Computed values

Compound, Symmetry, System, Theory, VBM depth below vacuum [eV], observed
TiCuAgTe3(20-1) surface, "C2/m, monoclinic", "terminated by Te over Te and TiTe, from the bulk band edges", DFT-HSE06, 5.08, -
Nb2Bi4O11(010) surface, "P-1, triclinic", "terminated by BiO over O, from the bulk band edges", DFT-HSE06, 6.20, -
TiScSbO6(10-12) surface, "P-31c, trigonal", "terminated by 2 O over 2 O and TiSb, from the bulk band edges", DFT-HSE06, 8.52, -
ilmenite-type SnCaO3(10-14) surface, -, "terminated by O over 2 O, from the bulk band edges", DFT-r2SCAN, 7.10, "SnCaO3 (Pnma): ionisation energy = 8.207 eV (film, 17 nm, in situ UPS)"
BiCa4PO(100) surface, "I4mm, tetragonal", "terminated by BiCa4PO over BiCa4PO, from the bulk band edges", DFT-HSE06, 3.84, -
Sn2ZnCdCu4S8(110) surface, "P-42m, tetragonal", "terminated by half a plane of Cu4S4 over CdZnSn2S4, from the bulk band edges", DFT-r2SCAN, 5.40, -
Y2MnO8As(310) surface, "I-4m2, tetragonal", "terminated by O over O, O, YMn and O, from the bulk band edges", r2SCAN+U, 7.13, -
B2AsP, I-42d, "(001) surface, ending in half a plane of B over AsP, from the bulk band edges", DFT-HSE06, 5.27, -
MnRbO2(110) surface, "P-1, triclinic", "terminated by Rb over Rb, from the bulk band edges", r2SCAN+U, 2.38, -
Y2CS(10-11) surface, "R-3m, rhombohedral", "terminated by half a plane of S over Y, from the bulk band edges", DFT-r2SCAN, 4.01, -
BaCaBO3F(010) surface, "Cm, monoclinic", "terminated by O over CaF, from the bulk band edges", DFT-HSE06, 6.62, -
Cs4Re6C4N4S9(01-1) surface, "P-1, triclinic", "terminated by N over N and Cs, from the bulk band edges", DFT-HSE06, 4.67, -